First-principles data

According to HSE06, Ti₂SSe₃ (space group Pmm2) (remark: doubtful) has a calculated minimum direct band gap of 0.287 eV. At the r2SCANh level, Ag₂SnSiTe₄ (space group P1) (+4.5% uniaxial strain along [010]) shows a calculated minimum direct band gap of 0.790 eV. According to mBJ, wolframite-type magnesium wolframate (space group P2/c) (+1.5% uniaxial strain along [100]) has a calculated minimum direct band gap of 4.593 eV. In experiments on unstrained MgWO4 (P2/c), the band gap is 4.95 eV (77 K, excitation threshold of thermally stimulated luminescence). According to HSE06, Al₃B₂Sb₅ (space group I-4m2) (-3% biaxial strain in the (001) plane) has a calculated minimum direct band gap of 0.802 eV, a strain-induced change in total energy of 17.89 meV atom⁻¹ and a mean biaxial stress (tension positive) of -4.115 GPa. At the HSE06+D3(BJ) level, C₇H₆N₄S (space group P-1) shows a calculated minimum direct band gap of 2.921 eV. At the HSE06 level, α-sodium monouranate (+1.5% shear strain between [100] and [010]) shows a calculated minimum direct band gap of 3.889 eV. According to optB88-vdW, SnPtS₄ (space group P2/m) has a calculated minimum direct band gap of 0.922 eV. According to PBEsol, SrZnO₂ (strontium zincate) (space group R-3m) (-2% biaxial strain in the (10-10) plane) has a calculated minimum direct band gap of 2.986 eV. Experimentally, SrZnO2 (Pnma) has a band gap of 3.95 eV (nanostructure, optical absorption edge). At the HSE06 level, Na5InF8 (space group C2/m) (on the lattice of Ag5InF8) shows a calculated minimum direct band gap of 6.671 eV. At the HSE06 level, zinc-blende aluminium nitride (at 9 GPa) shows a calculated minimum direct band gap of 5.984 eV. Experiment gives AlN (F-43m) a smallest direct gap of 5.93 eV (film, spectroscopic ellipsometry). According to LDA, Zn₃STe₂ (space group P3m1) (+1% uniaxial strain along [1-100], other dimensions held) (remark: doubtful: the gap is so narrow that the bands may be crossed or inverted) has a calculated minimum direct band gap of 0.103 eV. At the r2SCAN level, Pb₄STe₃ (space group P4/mmm) (+2% uniaxial strain along [001]) shows a calculated minimum direct band gap of 0.441 eV. At the CAM-B3LYP level, AgI3 (space group R-3m) (at 1.5 GPa) shows a calculated minimum direct band gap of 3.261 eV. According to CAM-B3LYP, reidite (zirconium(IV) silicate) (space group I4₁/a) (-0.75% biaxial strain in the (110) plane) has a calculated minimum direct band gap of 9.520 eV. At the CAM-B3LYP level, CdZrF₆ (cadmium hexafluorozirconate) (space group P-31c) (-1% biaxial strain in the (0001) plane) shows a calculated minimum direct band gap of 11.35 eV. At the HSE06+D3(BJ) level, C10H6O6 (space group C2/c) (at 6 GPa) shows a calculated minimum direct band gap of 3.023 eV and a hole eff. mass (directional harmonic avg.) of 1.505 m0. According to r2SCAN, CsMg₂Cd₂As₃ (space group Pmmm) (on the lattice of CsMg2Zn2As3) has a calculated minimum direct band gap of 0.874 eV. At the TPSSh level, ZnGaAlSe2TeS (space group P1) shows a calculated minimum direct band gap of 2.254 eV. According to optB88-vdW, LiLuCl4 (space group I41/a) (-1.2% biaxial strain in the (100) plane) has a calculated minimum direct band gap of 4.470 eV. At the PBEsol level, K3SF (space group Pm-3m) shows a calculated minimum direct band gap of 2.438 eV. According to GW (G₀W₀@r2SCAN), GeI₃ (space group R-3) has a calculated minimum direct band gap of 4.071 eV. According to HSEsol, Sn₃Bi₆Te₁₁Se (space group Cm) has a calculated minimum direct band gap of 0.825 eV. At the HSE06+D3(BJ) level, S₈O (cyclooctasulfur oxide) (space group Pca2₁) (at 2 GPa) shows a calculated minimum direct band gap of 3.204 eV. According to HSE06, SnO₂ (tin(IV) oxide) (space group I-42d) has a calculated minimum direct band gap of 4.136 eV, a G_Hill of 8.25 GPa, a modulus of elasticity (Hill average) of 21.15 GPa, a C11 of 36.25 GPa, a C12 of -0.21 GPa and a C13 of 12.83 GPa. Measurements on SnO2 (P42/mnm) find a band gap of 3.5 eV (n-type electrode), a shear modulus of 101.8 GPa (single crystal, average of measured elastic constants) and a Young's modulus of 230 GPa (typical, dense ceramic). At the r2SCANh level, K₂CdSnI₆ (space group R3) shows a calculated minimum direct band gap of 2.449 eV. According to HSEsol, La₄NiO₈ (space group Cmmm) (-0.5% uniaxial strain along [001]) has a calculated minimum direct band gap of 2.072 eV. At the Hartree-Fock level, TlAuCdS₂ (space group P2/c) shows a calculated minimum direct band gap of 7.571 eV. At the r2SCAN level, K₂CaTiSe₄ (space group P2/m) shows a calculated minimum direct band gap of 0.377 eV. According to r2SCAN, MgZnO₂ (space group P3m1) (-3% uniaxial strain along [11-20]) has a calculated minimum direct band gap of 2.245 eV. In the lab, MgZnO2 (alloy, P63mc) shows a band gap of 4.5 eV (film). At the HSE06 level, Ga₆AsP₅ (space group R3) shows a calculated minimum direct band gap of 2.055 eV. At the HSE06 level, Na₂ScSbSe₂S₂ (space group P2/m) shows a calculated minimum direct band gap of 2.081 eV and a hole eff. mass (directional harmonic avg.) of 0.362 m0. According to r2SCAN, KZnSbBr₂Cl₄ (space group C2) has a calculated minimum direct band gap of 3.530 eV.